Simulation summary

1. tetragonal ordered Ba0.25Sr0.75S [P4/mmm]: HSE06 calculated band gap E_g 3.23 eV
2. tetragonal Ir2Cu2Al3 [I4mm]: optB88-vdW calculated band gap E_g 0.00 eV
3. tetragonal Ti12Cu3Ni [I4/mmm], uniaxial ε_[110] = +2%, ε_⊥ = 0: PBEsol calculated band gap E_g 0.00 eV
4. ZnTiF6 [Fm-3m], at 12 GPa: GW (G0W0@r2SCAN) calculated band gap E_g 8.52 eV
5. orthorhombic Y2CrRu2 [Immm]: r2SCAN+rVV10 calculated band gap E_g 0.00 eV
6. monoclinic Cs4SnO4 [C2/m]: N12 calculated band gap E_g 1.45 eV
7. C8H18N2Se4 [C2/m]: ωB97X calculated band gap E_g 6.45 eV
8. tetragonal Pd5Cu4 [I4/mmm], +2% (100) biaxial strain: r2SCAN calculated band gap E_g 0.00 eV
9. monoclinic AgCNS: HSE06 calculated band gap E_g 3.53 eV; vs expt.: AgCNS (C2/c): band gap 3.4 eV (powder, nanostructure, diffuse reflectance)
10. tetragonal ZrGeO4 [I4_1/a]: GLLB-SC calculated band gap E_g 6.85 eV
11. Sr2FeNbO6 [C2/m], +2.4% uniaxial strain along [010]: r2SCAN+rVV10 (remark: not the ground state) calculated band gap E_g 0.91 eV; vs expt.: unstrained Sr2FeNbO6 (cubic double perovskite, Fm-3m): band gap 2.06 eV
12. CAl4Cl6O [R3m]: MS1 calculated band gap E_g 2.97 eV
13. tetragonal Mg5PdIn2 [I4/mmm], -0.5% (001) biaxial strain: optB88-vdW calculated band gap E_g 0.00 eV
14. orthorhombic Pb3SnS2Se2 [Pmm2], uniaxial [100] strain of +1.5%: PBEsol calculated band gap E_g 0.00 eV
15. hexagonal CaAuP [P-6m2]: HSE06 calculated band gap E_g 0.00 eV
16. B2 CsBr: HSE06 calculated band gap E_g 5.50 eV; vs expt.: band gap 7.3 eV (CsCl type, mostly low-temperature values)
17. tetragonal TaO2 [I4_1/a]: HSE06 calculated band gap E_g 1.38 eV; vs expt.: TaO2 (P42/mnm): band gap 0.3 eV (film, spectroscopic ellipsometry)
18. triclinic C6H8O4 [P-1]: MN12-SX calculated band gap E_g 4.87 eV
19. tetragonal BaRu2SiP [I4mm], uniaxial ε_[001] = -3%, ε_⊥ = 0: OFR2 calculated band gap E_g 0.00 eV
20. trigonal Mg2Cd2SSe3 [P3m1]: r2SCAN calculated band gap E_g 1.80 eV
21. tetragonal CH4N2Se [P4/nmm], 1 GPa: HSE06+D3 calculated band gap E_g 4.78 eV
22. orthorhombic Cd2Sn2Se3Te [Amm2], constrained to the Pb2Sn2Se3Te lattice: HSE06 calculated band gap E_g 0.00 eV
23. cubic CaTlO3 [Pm-3m]: HSE06 calculated band gap E_g 0.00 eV
24. triclinic C6F8O4 [P-1], uniaxial [100] strain of +3%: LDA calculated band gap E_g 3.09 eV